{"compound": "TlLi₂PO₄", "space_group": "I4̄2m, no. 121", "system": "-1.5% uniaxial strain along [100]", "method": "LDA+SOC", "atomic volume [Å3/atom]": 11.8}
{"compound": "TiNbSi4", "space_group": "P-1", "method": "r2SCAN-L", "electronic DOS in a window of about ±0.4 eV centered on the Fermi energy [states/eV per atom]": 0.420}
{"compound": "zinc blende BeSe", "space_group": "F4̄3m, no. 216", "system": "+1% biaxial strain in the (001) plane", "method": "r²SCAN", "strain energy per atom [meV per atom]": 1.537, "average in-plane stress (tensile positive) [GPa]": 1.411}
{"compound": "hexagonal SnFe₃", "system": "-1% uniaxial strain along [1-100]", "experiment": "unstrained SnFe3 (P63/mmc): ordered moment 2.2 μB (for Fe, saturation magnetisation)", "method": "GGA-PBEsol", "electronic DOS in a window of about ±0.2 eV centered on the Fermi energy [states/eV per atom]": 0.635, "spin polarisation of the electronic states near the Fermi level [%]": -10.36, "max. atomic spin moment ms [Bohr magnetons]": 2.243, "strain energy per atom [meV per atom]": 0.593, "uniaxial stress (tension positive) [GPa]": -1.592}
{"compound": "ReV₂", "space_group": "P3̄m1, no. 164", "method": "r²SCAN", "phonon-induced electrical resistivity parallel to the basal plane at room temperature [μΩ-cm]": 6.624, "c-axis electron-phonon resistivity at room temperature [μΩ-cm]": 5.534, "electron-phonon coupling strength λ": 0.202, "electron mean free path (EMFP) at room temperature [nm]": 14.74}
{"compound": "PbZnTe₂", "space_group": "P4̄m2, no. 115", "method": "GGA-PBEsol", "largest normal-mode wavenumber at the simulation cell's Brillouin-zone center [1/cm]": 156.9}
{"compound": "In₃NPAs", "space_group": "P3m1, no. 156", "system": "at 1 GPa", "method": "HSEsol", "electronic DOS in a window of about ±0.2 eV centered on the Fermi energy [states/eV per atom]": 0.080}
{"compound": "PbCl₂", "space_group": "Fm3̄m, no. 225", "experiment": "PbCl2 (PbCl2 structure, Pnma): formation enthalpy -359.6 kJ/mol", "method": "r²SCAN", "ΔHf [eV/atom]": -1.37}
{"compound": "PdNaCsH₂", "space_group": "R3m, no. 160", "method": "GGA-PBEsol", "theoretical minimum direct band gap [eV]": 1.914}
{"compound": "NaZnAsO4", "space_group": "I-4", "method": "SCAN", "remark": "doubtful: it includes the strain energy of another functional's geometry", "ΔHf [eV/atom]": -1.72}
{"compound": "Al₂In₂PAs₃", "space_group": "P3m1, no. 156", "method": "HSE12+SOC", "theoretical minimum direct band gap [eV]": 1.383}
{"compound": "ZrHf₃N₄Se₂", "space_group": "Cm, no. 8", "method": "PET-OMat-S (machine-learned potential)", "vt (polycrystal) [km/s]": 3.005, "Debye temperature from elastic constants [K]": 401.9}
{"compound": "Sn3Ge2Si7", "space_group": "Cm", "method": "PET-OMat-S (machine-learned potential)", "lowest optical-branch frequency at the BZ center (negative for an imaginary mode) [1/cm]": 36.08}
{"compound": "SrZn2P2", "space_group": "P-3m1", "system": "at 3 GPa", "method": "vdW-DF-C09", "hole effective mass mh* harmonically averaged over directions [m₀]": 0.211}
{"compound": "Au₂MgSiSe₄", "space_group": "I4̄2m, no. 121", "method": "r²SCAN", "remark": "without LO-TO splitting", "highest-frequency Γ mode without LO–TO splitting [1/cm]": 391}
{"compound": "As₂TlO₄F", "space_group": "C2/m, no. 12", "method": "GGA-PBEsol", "ΔHf [eV/atom]": -1.02}